Compound & Space group & System & experiment & Functional & Remark & Result \\
\hline
IrNiPt$_{2}$Si$_{4}$ & Pm & -1.5% uniaxial strain along [001] & - & PET-MAD-S 1.6 (machine-learned potential) & - & volume 14.1 Å³ per atom \\
BaCu2Se2 & I4/mmm & - & - & DFT-r2SCAN & - & C33 99.54 GPa; C44 17.17 GPa; isotropic Poisson ratio (VRH) 0.333; polycrystalline longitudinal elastic wave velocity v$_{l}$ 3.783 km s⁻¹; speed of sound (shear waves, polycrystal) 1.894 km s⁻¹; Debye characteristic temperature from elastic data 226.7 K \\
Cu$_{2}$LiNaSe$_{2}$ & Immm & -2% biaxial strain in the (001) plane & - & DFT-PBEsol & - & a-axis length 5.371 Å; length of lattice vector b 9.913 Å; lattice constant c 11.02 Å; crystallographic density D$_{x}$ 3.566 g cm⁻³; nearest-neighbor distance averaged over all atoms 2.388 Å; d$_{min}$(Cu–first shell) 2.245 Å \\
C$_{5}$Si$_{4}$Ti & I$\bar{4}$m2 & - & - & GFN1-xTB (tight binding) & - & C13 135.0 GPa; C33 269.5 GPa; C44 93.33 GPa; isotropic Poisson ratio (VRH) 0.289; polycrystalline longitudinal elastic wave velocity v$_{l}$ 9.818 km s⁻¹; speed of sound (shear waves, polycrystal) 5.349 km s⁻¹ \\
beta-cristobalite O$_{2}$Si & I$\bar{4}$2d & +0.5% biaxial strain in the (001) plane & unstrained O2Si (phase not stated): band gap 9.0 eV (300 K) & HSE06@PBE & - & computed energy band gap 7.51 eV \\
O3-type CrNaS$_{2}$ & - & - & volume 17.77 Å³/atom (300 K, diffraction) & DFT-PBE & - & volume 18.2 Å³ per atom \\
C$_{3}$Hf$_{3}$PtSn & P3m1 & at 6 GPa & - & LAK & - & density of states N(E) averaged over approximately E$_{F}$ ± 0.2 eV 0.250 states/eV per atom \\
GePt & F$\bar{4}$3m & - & GePt (Pnma): volume 16.14 Å³/atom (diffraction) & DFT-PBEsol & doubtful & volume 21.4 Å³ per atom \\